Calculated properties

Calculations on orthorhombic LaScO3 (Pnma) with HSE06 yield a calculated direct band gap of 5.86 eV and a calculated E_g^SOC of 5.84 eV. Experimentally, it has a band gap of 6.0 eV (onset of optical conductivity).
Calculations on LuCuO₃ (No. 62) with r2SCAN+U yield a calculated direct band gap of 0.61 eV.
With HSE06, we obtain for RbLaW₂O₈ (No. 12) a calculated direct band gap of 5.29 eV, a calculated E_g^SOC of 5.21 eV, a mass per unit volume of 6.77 g cm⁻³ and a decomposition energy (negative if stable) of -28 meV atom⁻¹.
With HSE06, we obtain for AgAl₃As₂Te₂ (No. 115) a calculated direct band gap of 1.63 eV.
Calculations on orpiment (As₂S₃) with HSE06 yield a calculated direct band gap of 2.94 eV. In the lab, As2S3 (phase not stated) shows a smallest direct gap of 2.9 eV (single crystal, 10 K, strong direct-transition edge, optical absorption).
Calculations on Tl₂HgSiSe₄ (No. 121) with r2SCANh yield a calculated direct band gap of 1.64 eV, a calculated E_g^SOC of 1.41 eV, a mass per unit volume of 7.17 g cm⁻³ and a decomposition energy (negative if stable) of 9 meV atom⁻¹. As measured, Tl2HgSiSe4 (I-42m) has a density of 7.39 g/cm³ (tetragonal, X-ray density).
Calculations on CdBeS₂ (No. 33) with r2SCANh yield a calculated direct band gap of 3.66 eV, a calculated E_g^SOC of 3.65 eV, a mass per unit volume of 4.04 g cm⁻³ and a decomposition energy (negative if stable) of 32 meV atom⁻¹.
Calculations on α-Ca₃N₂ with HSE06 yield a calculated direct band gap of 2.09 eV. Experimentally, it has a band gap of 1.55 eV (α, anti-bixbyite).
With HSE06, we obtain for K3GaO3 (C2/m) a calculated direct band gap of 4.33 eV.
Calculations on GdAgTe₂ (No. 113) with HSE06 yield a calculated direct band gap of 1.55 eV.
Calculations on Ga₂TeSe₂ (No. 109) with HSE06 yield a calculated direct band gap of 2.66 eV and a calculated E_g^SOC of 2.32 eV.
With HSE06, we obtain for stannite Cu₂ZnSiTe₄ a calculated direct band gap of 1.17 eV, a mass per unit volume of 5.64 g cm⁻³ and a decomposition energy (negative if stable) of -7 meV atom⁻¹. In the lab, it shows a band gap of 1.47 eV (stannite, 300 K, direct) and a density of 5.77 g/cm³ (stannite, 300 K, X-ray).
With HSE06, we obtain for Ca2TaMoO6 (P21/c) a calculated direct band gap of 2.43 eV and a calculated E_g^SOC of 2.15 eV.
Calculations on RbBS₂ (No. 167) with HSE06 yield a calculated direct band gap of 3.86 eV and a calculated E_g^SOC of 3.86 eV.
With HSE06, we obtain for RbCuZrTe₃ (No. 11) a calculated direct band gap of 0.62 eV.
Calculations on LuYO2(O2) (Cm) with HSE06 yield a calculated direct band gap of 5.96 eV.
With r2SCAN, we obtain for K₂LiInAs₂ (No. 64) a calculated direct band gap of 1.17 eV.
Calculations on Mg2ZnSeS2 (Cmc21) with HSE06 yield a calculated direct band gap of 3.81 eV.
Calculations on Ho₂Te₃ (No. 70) with HSE06 (remark: 4f levels left out) yield a calculated direct band gap of 1.19 eV.
With r2SCANh, we obtain for GaSb₃O₆ (No. 36) a calculated direct band gap of 4.13 eV, a calculated E_g^SOC of 4.03 eV, a mass per unit volume of 5.51 g cm⁻³ and a decomposition energy (negative if stable) of 155 meV atom⁻¹.
With HSE06, we obtain for Mg₃HgTe₄ (No. 215) a calculated direct band gap of 1.99 eV.
Calculations on GdHIF (No. 166) with HSE06 yield a calculated direct band gap of 4.41 eV.
With HSE06, we obtain for Cu₂InBSe₄ (No. 82) a calculated direct band gap of 1.77 eV, a mass per unit volume of 5.67 g cm⁻³ and a decomposition energy (negative if stable) of 24 meV atom⁻¹.
Calculations on Hf₃TiO₈ (No. 121) with HSE06 yield a calculated direct band gap of 5.33 eV.